* CrB-type HfAl [Cmcm]: rev-vdW-DF2 ΔEf -0.40 eV atom⁻¹ [experiment: formation enthalpy -79.79 kJ/mol, or -0.4135 eV/atom (direct synthesis calorimetry)]
* nickel silicide (NiSi) [Pnma, No. 62]: optB86b-vdW on r2SCAN geometries ΔEf -0.49 eV atom⁻¹ [experiment: formation enthalpy -85.9 kJ/mol]